{"compound": "Mo2AsP", "space_group": "P-6m2", "method": "PET-MAD-S 1.6 (machine-learned potential)", "mean atomic volume [Å^3/atom]": 15.3}
{"compound": "Si-II", "method": "DFT (PBEsol)", "mean atomic volume [Å^3/atom]": 15.0, "lab value": "Si (Fd-3m): volume 20.02 Å³/atom (diffraction)"}
{"compound": "intermetallic TaMo₂", "space_group": "P-3m1", "method": "DFT (LDA)", "mean density of states in a window of roughly ±0.2 eV centred on EF [states/eV per atom]": 0.501, "average Fermi velocity [10⁵ m/s]": 7.576}
{"compound": "AlBNP", "space_group": "R3m", "method": "DFT (PBEsol)", "formation energy [eV per atom]": -0.82}
{"compound": "BaMg2Si2", "space_group": "I4/mmm", "method": "DFT (PBEsol)", "mean atomic volume [Å^3/atom]": 23.2, "lab value": "volume 23.98 Å³/atom (diffraction)"}
{"compound": "CuAu-ordered GaAs₀.₅P₀.₅", "method": "DFT (PBE)", "mean atomic volume [Å^3/atom]": 22.6}
{"compound": "ZnSiN₂", "space_group": "P3m1", "system": "under biaxial strain of +2% in the (0001) plane, other dimensions fixed", "method": "PBEsol+U", "electron band mass [m0]": 0.25}
{"compound": "ZnGeN2", "space_group": "R-3m", "system": "-0.5% biaxial strain in the (0001) plane", "method": "DFT (PBEsol)", "elastic stiffness coefficient c33 [GPa]": 433.3, "elastic stiffness coefficient c44 [GPa]": 56.57, "elastic strain energy [meV per atom]": 1.015, "mean in-plane stress (negative in compression) [GPa]": -2.698, "Poisson's ratio from the Hill-averaged bulk and shear moduli": 0.297, "longitudinal acoustic velocity (polycrystalline average) [km s⁻¹]": 7.058}